First-principles data

- KAg$_{3}$Se$_{2}$ in #164: DFT (r2SCAN) computed band gap 1.9 eV; vs measured: KAg3Se2 (C2/m): band gap 1.0 eV (powder, UV-vis spectroscopy)
- Cs$_{14}$Zr$_{7}$AsF$_{39}$ in #143: DFT (r2SCAN) energy of formation -3.6 eV/atom
- Os$_{2}$HfSn in #225: DFT (PBE) electron mass in the lightest direction 0.965 mₑ, electron mass in the heaviest direction 0.965 mₑ, density-of-states mass of the electrons 3.914 mₑ, electrons' distance to the next band at their edge 0.22 eV, hole mass in the lightest direction 0.131 mₑ, hole mass in the heaviest direction 0.131 mₑ
- BaSrNI in R-3m, gap: HSE06: the Bethe-Salpeter equation (on r2SCAN's bands) binding energy of the lowest singlet exciton by the Bethe-Salpeter equation 0.223 eV
- NaCuS in #187: r2SCAN+rVV10 with independent particles and HSE06's gap, at long wavelengths long-wave birefringence by independent particles 0.524, long-wave refractive index by independent particles 2.43
- olivine-type Mg$_{2}$SiS$_{4}$: DFT (r2SCAN) static permittivity 9
- β-ThC$_{2}$: DFT (r2SCAN) density 8.82 g/cm³, energy above competing phases 364 meV/atom, cohesive energy 7.09 eV/atom, states at Fermi level 0.56 per eV per atom; vs measured: ThC2 (monoclinic, C2/c): density 8.96 g/cm³, cohesive energy 7.35 eV per atom (atomization energy from thermochemical data at 298 K)
- cubic BAs, start: r²SCAN: G0W0 from r2SCAN least direct gap by G0W0 from r2SCAN 4.29 eV, excess of the least direct gap over the band gap by G0W0 from r2SCAN 2.22 eV; vs measured: smallest direct gap 4.12 eV (zinc blende, 300 K, spectroscopic ellipsometry)